Q: What does MACE-MPA-0 (machine-learned potential) give for Al2GaLuO6 in Cm?
A: The energy of formation is -2.85 eV per atom.

Q: What does HSE06@PBE give for YNbO4 (yttrium orthoniobate) in Cmmm (at p = 6 GPa)?
A: The calculated band gap is 4.35 eV.
Measurements on YNbO4 (monoclinic fergusonite, C2/c) at ambient pressure find a band gap of 4.56 eV (powder, 300 K, diffuse reflectance).

Q: What does DFT (LDA) give for GeSi in P63/mmc?
A: The volume is 17.5 Å³ per atom.

Task: estimate the DFT (PBEsol) result for A-type yttrium(III) oxide ((11-20) biaxial strain, ε = +1%).
Answer: lattice constant a 3.656 Å, lattice constant c 5.841 Å, density 5.601 g/cm³, mean distance to the nearest neighbour 2.258 Å, shortest distance from Y to its first shell of neighbours 2.188 Å and longest distance from Y to its first shell of neighbours 2.585 Å
Measurements on unstrained Y2O3 (cubic, Ia-3) find a density of 5.03 g/cm³ (theoretical density).

Task: estimate the DFT (PBEsol) result for half-Heusler GePtTi ([001] axis strained uniaxially by +2.4%).
Answer: energy relative to the unstrained cell 3.279 meV/atom and uniaxial stress, positive in tension 2.675 GPa

Task: estimate the DFT (PBE) result for 8H-ZnS in P63mc (+1.6% biaxial strain in the (0001) plane).
Answer: volume 20.6 Å³ per atom
As measured, unstrained ZnS (8-layer polytype, P63mc) has a volume of 19.71 Å³/atom (diffraction).

Q: What does DFT (r2SCAN) give for C2GeSi2Sn in Cm?
A: The density of states within about 0.2 eV of the Fermi level is 0.050 states/eV per atom.

Task: estimate the DFT (PBEsol) result for LuO3Y in P3m1 ([11-20] axis strained uniaxially by -1%).
Answer: volume 12.8 Å³ per atom

Q: What does DFT (PBEsol) give for AuGaSeTe in P4/mmm?
A: The mean Fermi velocity is 7.075 10⁵ m/s.

Q: What does DFT (PBEsol) give for AlGaSe3 in C2/m?
A: The mean distance from the Se site to its first shell of neighbours is 2.524 Å.

Task: estimate the rev-vdW-DF2 result for Mo2SSe3 in Imm2.
Answer: volume 19.8 Å³ per atom

Q: What does DFT (PBE) give for CoLa2NiSe6 in R-3?
A: The volume is 21.6 Å³ per atom.

Q: What does DFT (r2SCAN) give for sulvanite-type copper tantalum selenide ([111] axis strained uniaxially by +2.4%)?
A: The volume is 23.0 Å³ per atom.

Q: What does DFT (PBEsol) give for CoFeNiPt in Pmmm?
A: The volume is 11.9 Å³ per atom.

Q: What does PET-MAD-S 1.6 (machine-learned potential) give for Ge5Pb3 in P3m1?
A: The elastic constant C44 is 1.16 GPa.

Task: estimate the HSEsol result for Ca2O6SnZr in P4/mmm.
Answer: calculated band gap 4.09 eV

Q: What does SevenNet-l3i5 (machine-learned potential) give for Mg4ScNbO8 in I-4?
A: The bulk modulus is 84 GPa.

Task: estimate the LAK result for cementite (triiron carbide) in Pnma (remark: doubtful: it includes the strain energy of another functional's geometry).
Answer: energy of formation 0.28 eV per atom
Experimentally, Fe3C (Pnma) has a formation enthalpy of 5 kcal/mol, or 0.0542 eV/atom (298 K).

Q: What does GFN1-xTB (tight binding) give for Al3As4B in Amm2 ((100) biaxial strain, ε = -1.5%)?
A: The volume is 19.1 Å³ per atom.

Q: What does DFT (r2SCAN) give for Ca2O8TeW in I-4 (under biaxial strain of -3% in the (100) plane, other dimensions fixed)?
A: The hole mass (harmonic mean over directions) is 2.637 m_e and the mean in-plane stress, positive in tension is -6.761 GPa.

Task: estimate the DFT (r2SCAN) result for NiSi2 (nickel disilicide) in Fm-3m.
Answer: lowest optical phonon at the zone centre (negative if imaginary) 319.6 cm⁻¹

Q: What does DFT (PBEsol) give for GePt4Si in P-6m2?
A: The energy of formation is -0.36 eV per atom.

Q: What does DFT (PBE) give for NaCl-type hafnium monocarbide?
A: The density of states within about 0.2 eV of the Fermi level is 0.141 states/eV per atom, the shear modulus (Hill average) is 184.8 GPa, the Young's modulus (Hill average) is 441.5 GPa, the elastic constant C11 is 513.9 GPa, the elastic constant C12 is 104.2 GPa and the elastic constant C44 is 172.6 GPa.
In experiments on it, the shear modulus is 186 GPa (average shear modulus), the Young's modulus is 460 GPa, the C11 is 500 GPa (B1 NaCl, 298 K), the C12 is 114 GPa (B1 NaCl, 298 K) and the C44 is 180 GPa (B1 NaCl, 298 K).

Q: What does DFT (PBE) give for BaNi2AsSb in I4mm (+1.5% uniaxial strain along [001])?
A: The density of states within about 0.2 eV of the Fermi level is 0.711 states/eV per atom, the energy relative to the unstrained cell is 0.668 meV/atom and the uniaxial stress, positive in tension is 0.578 GPa.

Task: estimate the HSE03 result for BiSb3SeTe5 in Cm ((001) biaxial strain, ε = -1%).
Answer: calculated band gap 0.37 eV

Task: estimate the PET-OMat-S (machine-learned potential) result for N8Si3Zr3 in P-6.
Answer: volume 13.8 Å³ per atom

Q: What does DFT (PBE) give for AuLiO in Fddd (at p = 20 GPa)?
A: The longest distance from Au to its first shell of neighbours is 2.077 Å and the change in volume is -17.67 %.

Q: What does optB88-vdW give for GaInN3Y in C2/m?
A: The calculated band gap is 0.64 eV.

Task: estimate the SevenNet-0+D3(BJ) (machine-learned potential) result for MgZnF4 in P-421m (remark: without LO-TO splitting).
Answer: top optical phonon 502 cm⁻¹

Task: estimate the DFT (PBEsol) result for CoPdCu in P-3m1 (+1.5% biaxial strain in the (0001) plane).
Answer: volume 12.6 Å³ per atom

Task: estimate the hybrid DFT (HSE06) result for Al6BiSb5 in P-4m2.
Answer: calculated smallest direct gap 1.659 eV

Task: estimate the HSE06@PBE result for AlAsGa3P3 in Cm ((001) biaxial strain, ε = +1.6%).
Answer: calculated smallest direct gap 2.012 eV